Calculated properties

[PBE+D3(BJ)] WSTe (R3m, rhombohedral), at 4 gigapascals (remark: without LO-TO splitting): highest zone-center phonon frequency = 402 cm⁻¹
[PET-OMat-S (machine-learned potential)] Fe3Co4Ni2Sn3 (P-3m1): lowest optical phonon at the zone centre (negative if imaginary) = 34.79 cm⁻¹
[DFT-PBEsol] IrSrBaO4 (I4mm, tetragonal), +3% shear, axes [100] and [001]: computed band gap = 0.0 eV
[MACE-MPA-0 (machine-learned potential)] ordered AlP0.2As0.8 (I-4, tetragonal): bulk modulus = 88 GPa
[r²SCAN+D3(BJ)] t-Te (remark: without LO-TO splitting): highest zone-center phonon frequency = 138 cm⁻¹ [measured: highest zone-centre phonon = 142 cm⁻¹ (crystalline tellurium, Raman scattering)]
[DFT-PBE] ordered CdS0.8Se0.2 (R3m, rhombohedral), at 2 gigapascals: lattice constant a = 4.181 Å, lattice constant c = 51.27 Å, density = 4.937 g/cm³, mean distance to the nearest neighbour = 2.548 Å, shortest distance from Se to its first shell of neighbours = 2.616 Å, longest distance from Se to its first shell of neighbours = 2.646 Å
[HSEsol] MgGaInO4 (R3m, rhombohedral): computed band gap = 3.4 eV
[DFT-PBE] MgS (F-43m): formation energy = -1.4 eV per atom [measured: MgS (Fm-3m): formation enthalpy = -347 kJ/mol (298 K)]